[r2SCAN+U] NbNi₃O₆ (space group #14): energy of formation = -1.76 eV per atom
[r2SCAN+rVV10] Cu₃S₃V (space group #148): largest atomic moment = 2.04 μB, magnetisation = 0.22 T, size of the spin polarisation at Fermi level = 99 %, lead of parallel spins over the best other order = 34 meV per magnetic atom
[r2SCAN+U] Cu₂O₅W (space group #12): density = 6.03 g/cm³, energy above competing phases = 78 meV/atom
[r2SCAN+rVV10] hexagonal NiSe: density = 7.19 g/cm³, energy above competing phases = -17 meV/atom, cohesive energy = 4.17 eV/atom [observed: density 7.2 g/cm³ (hexagonal, 298 K); NiSe (phase not stated): cohesive energy 728 kJ/mol, or 3.77 eV per atom (heats of formation)]
[r2SCAN] Fe3Pt8Al (space group C2/m): energy above competing phases = 24 meV/atom, states at Fermi level = 0.53 per eV per atom
[r2SCAN] Cu₅Si₂ (space group #12): energy of formation = -0.04 eV per atom
[HSE06] ordered MoTe₁.₅Se₀.₅ (space group #156): computed least direct gap = 1.13 eV, computed band gap with spin-orbit coupling = 0.94 eV
[r2SCAN] Al₃B (space group #10): volume = 13.7 Å³ per atom
[r2SCAN+rVV10] S₅Sc₂ (space group #2): density = 2.70 g/cm³, energy above competing phases = 46 meV/atom, cohesive energy = 4.94 eV/atom, states at Fermi level = 0.06 per eV per atom
[r2SCAN] O₇Pb₃Ti₂ (space group #139): computed band gap = 1.82 eV
[HSE06] Br₂Sr (space group #62): computed band gap = 5.64 eV
[r2SCAN] C₃Ti₂W₃(101̄7) surface (space group #166): work function = 4.01 eV
[r2SCAN+U] Ca(VO)2(PO4)2 (space group Fdd2): volume = 11.1 Å³ per atom [observed: volume 11.15 Å³/atom (293 K, diffraction)]
[r2SCAN+D4] Bi₂O₆TiZn (space group #12): net moment = 0.00 μB per atom
[r2SCAN] EuS₆Ta₂ (space group #139): energy of formation = -1.23 eV per atom
[r2SCAN+U] CrLi₃MgMo₂NiO₈ (space group #21): largest atomic moment = 2.51 μB, magnetisation = 0.00 T, lead of parallel spins over the best other order = -85 meV per magnetic atom